DFT results

- RuCo2IrSi8 (Pmmm): MACE-MPA-0 (machine-learned potential) (remark: without LO-TO splitting) ω_max(Γ) 361 cm-1
- AuAg2Sn (P-6m2): MACE-MPA-0 (machine-learned potential) (remark: without LO-TO splitting) ω_max(Γ) 137 cm-1
- B3P2As (I-4m2), +1% [100] uniaxial strain: DFT (r2SCAN) (remark: without LO-TO splitting) ω_max(Γ) 787 cm-1
- half-Heusler NbFeBi: DFT-PBEsol (remark: without LO-TO splitting) ω_max(Γ) 250 cm-1
- fluorite-type NiSi2, at 12 GPa: PET-MAD-S 1.6 (machine-learned potential) (remark: without LO-TO splitting) ω_max(Γ) 373 cm-1
- rock-salt BaS (Fm-3m): DFT-PBE (remark: without LO-TO splitting) ω_max(Γ) 141 cm-1; vs experiment: highest zone-centre phonon 150 cm⁻¹ (infrared reflection TO mode)
- ReSSe, sheet, on the lattice of WSSe: DFT-PBEsol (remark: without LO-TO splitting) ω_max(Γ) 374 cm-1
- TiO2 (P6222): DFT-PBE (remark: without LO-TO splitting) ω_max(Γ) 953 cm-1; vs experiment: TiO2 (rutile, P42/mnm): highest zone-centre phonon 826 cm⁻¹ (Raman-active B2g mode)
- Pd2Si (Fm-3m), +0.5% (001) biaxial strain: PET-OMat-S (machine-learned potential) (remark: without LO-TO splitting) ω_max(Γ) 306 cm-1
- CdIn2SnO6 (P-6m2): MACE-MPA-0 (machine-learned potential) (remark: without LO-TO splitting) ω_max(Γ) 600 cm-1
- L12 Au3Ni, at 4 GPa: DFT-PBEsol (remark: without LO-TO splitting) ω_max(Γ) 188 cm-1
- InAlN2 (R3m): DFT-PBE (remark: without LO-TO splitting) ω_max(Γ) 700 cm-1